formula	space group	theory	remark	volume [Å³ per atom]	measured
Nb4Co3IrPb4	P-43m, no. 215	PBEsol	-	18.5	-
Sb6Se6TeS2	Cm, no. 8	HSE06+D3	-	27.5	-
In3GaAsSb3	Cm, no. 8	N12	-	31.6	-
LaRhGe	C2/m	PET-MAD-S 1.6 (machine-learned potential)	-	22.2	-
Ba2Zn2SeS3	Pm, no. 6	HSE06	-	32.8	-
LiRhS2	P-3m1	PBEsol	-	15.5	-
Ba3SrCu2As2O2	Pm	r2SCAN+rVV10	-	23.4	-
Co2PtNiCu4	P3m1, no. 156	PBEsol	-	11.7	-
Al2Se5	C2/m	PET-OMAD-S+D3(BJ) (machine-learned potential)	-	22.5	-
Pt4CuGa	C2/m, no. 12	PBEsol	-	14.2	-
Mn2CoSn	F-43m	SevenNet-l3i5 (machine-learned potential)	-	14.4	-
TaCoCuAl	F-43m, no. 216	EAM (force field)	-	14.0	-
Ba8Ir4Al3Ga	R3m, no. 160	HSE12s	-	37.2	-
Li10ZnAgCu2	C2, no. 5	r2SCAN	-	15.5	-
VMoIr10	Imm2, no. 44	r2SCAN	-	14.2	-
HfTaNbWSi2	Cm, no. 8	HSE06	-	16.1	-
CsFe2Sb2	I4/mmm, no. 139	PET-OMat-S (machine-learned potential)	doubtful: the cells may differ in a second way, such as a distortion that only some of them made, so their differences needn't come from the stated change	26.3	volume = 24.62 Å³/atom (diffraction)
Ho2SbO2	I4/mmm	r2SCAN	-	19.8	-
SrYCuSe3	P2_1/m, no. 11	HSE06	-	25.5	-
ordered Ta0.5Nb0.5Ni	Imma, no. 74	HSE06	-	14.3	-
Ta3Ni	Pm-3n	PET-OMat-S (machine-learned potential)	-	16.4	-
ordered Mo1.5W0.5S3	Pm, no. 6	r2SCAN	-	16.7	-
Ca2Pd6Sb	C2/m, no. 12	r2SCAN	-	19.1	-
Rb7KH2Cl2Br4	Cm	HSE06	-	37.2	-